DFT results

HSE06 hybrid DFT gives orthorhombic Cu3CaO4 (Cmmm) (under uniaxial strain of -1.5% in the [010] direction) (remark: doubtful) a total magnetic moment per atom of 0.12 μ_B/atom.

PBEsol+SOC gives tetragonal Bi2MgEu (I4/mmm) a total magnetic moment per atom of 1.71 μ_B/atom.

r2SCAN meta-GGA predicts that tetragonal Al4Co5Fe (P4/mmm) (at 5 GPa) has a total magnetic moment per atom of 0.55 μ_B/atom.

TM gives hexagonal Mn5Ge3 (P63/mcm) (+2.4% biaxial strain in the (0001) plane) a total magnetic moment per atom of 1.72 μ_B/atom. Measurements on Mn5Ge3 (P63/mcm) find a net moment of 1.62 μB/atom (on a bulk sample).

mBEEF gives trigonal Cr3Ti3C4 (P3m1) a total magnetic moment per atom of 0.60 μ_B/atom.

DFT-LDA gives Mn3IrRhSe8 (Cm) (at 1 GPa) (remark: not the ground state) a total magnetic moment per atom of 0.78 μ_B/atom.

HSE06 hybrid DFT gives trigonal ReSrTeO6 (P312) a total magnetic moment per atom of 0.11 μ_B/atom.

DFT-LDA predicts that MnSn2O2Cl2 (C2/m) (spins parallel) has a total magnetic moment per atom of 0.71 μ_B/atom.

PBEsol+SOC predicts that hexagonal ZnMn3Ge2 (P6/mmm) has a total magnetic moment per atom of 0.80 μ_B/atom.

BEEF-vdW predicts that monoclinic IrCe2Ge (P2_1/m) has a total magnetic moment per atom of 0.24 μ_B/atom.

DFT (PBEsol) gives rhombohedral FeIn2BiO6 (R3) (remark: not the ground state) a total magnetic moment per atom of 0.50 μ_B/atom.

HISS predicts that tetragonal Al2Co (I4/mmm) (in the unit cell of RuAl2) has a total magnetic moment per atom of 0.33 μ_B/atom.

PBEsol+SOC gives cubic SnNiRe (F-43m) (in the unit cell of MnNiSn) a total magnetic moment per atom of 0.56 μ_B/atom.

rVV10 gives monoclinic SiMnSe4 (C2/m) (+1% (100) biaxial strain) a total magnetic moment per atom of 0.46 μ_B/atom.

DFT (PBEsol) gives trigonal Ru3Cu5Ni4 (P3m1) a total magnetic moment per atom of 0.48 μ_B/atom.

DFT (PBEsol) predicts that Ni4CoCu3O8 (R-3m) (remark: doubtful) has a total magnetic moment per atom of 0.06 μ_B/atom.

TASK predicts that cubic Ni8N (Fm-3m) (↑↓↑↓ spin stacking of (111) planes) has a total magnetic moment per atom of 0.00 μ_B/atom.

r2SCAN meta-GGA predicts that tetragonal InAu6Cr (P4/mmm) (↑↓↑↓ spin stacking of (110) planes) has a total magnetic moment per atom of 0.00 μ_B/atom.

HSE06 hybrid DFT predicts that cubic Fe7Co (Fm-3m) has a total magnetic moment per atom of 2.92 μ_B/atom.

HSE03 predicts that CsCoCl3 (P63/mmc) has a total magnetic moment per atom of 0.60 μ_B/atom.

WC gives rutile-type nickel difluoride a total magnetic moment per atom of 0.00 μ_B/atom.

PBEsol+SOC gives tetragonal Ir3Co (I4/mmm) a total magnetic moment per atom of 0.25 μ_B/atom.

DFT (PBEsol) predicts that monoclinic sodium chromium oxide (NaCrO2) (C2/m) has a total magnetic moment per atom of 0.00 μ_B/atom.

BLYP predicts that monoclinic Ni2Pd2CoMn (P2/m) has a total magnetic moment per atom of 1.15 μ_B/atom.